First-principles data

formula; space group; method; result; experiment
SnPtS4; P-3m1; PBEsol on HSE06 bands+SOC; "hole mobility in the ab plane at 300 K 13.17 cm² V⁻¹ s⁻¹; out-of-plane (c-axis) hole mobility at 300 K 17.75 cm² V⁻¹ s⁻¹; μp (∥ stress, 300 K) 13.17 cm² V⁻¹ s⁻¹; average hole mobility perpendicular to the stress at 300 K 15.46 cm² V⁻¹ s⁻¹"; -
MgZnSe2; P3m1; PBEsol on HSE06 bands+SOC; "hole mobility in the ab plane at 300 K 39.03 cm² V⁻¹ s⁻¹; out-of-plane (c-axis) hole mobility at 300 K 18.61 cm² V⁻¹ s⁻¹; μp (∥ stress, 300 K) 18.61 cm² V⁻¹ s⁻¹; average hole mobility perpendicular to the stress at 300 K 39.03 cm² V⁻¹ s⁻¹"; -
trigonal Se; P3121; PBEsol on HSE06 bands+SOC; "hole mobility in the ab plane at 300 K 28.54 cm² V⁻¹ s⁻¹; out-of-plane (c-axis) hole mobility at 300 K 85.78 cm² V⁻¹ s⁻¹; average hole mobility in the strained plane at 300 K 28.54 cm² V⁻¹ s⁻¹; μh,⊥ (⊥ to strained plane, T = 300 K) 85.78 cm² V⁻¹ s⁻¹"; hole mobility = 0.15 cm²/(V s) (trigonal, single crystal, 1e+14 carriers per cm³, 298 K, Hall mobility, approximate, thermally activated mobility, not lattice-limited, Hall effect and conductivity), hole mobility = 28 cm²/(V s) (single crystal, along c, 300 K, magnetoconductivity up to 30 kG), hole mobility = 5 cm²/(V s) (trigonal, approximate value)
GaBP2; R3m; PBEsol on HSE06 bands+SOC; "hole mobility in the ab plane at 300 K 826.1 cm² V⁻¹ s⁻¹; μp (∥ stress, 300 K) 826.1 cm² V⁻¹ s⁻¹; average hole mobility perpendicular to the stress at 300 K 556.3 cm² V⁻¹ s⁻¹"; -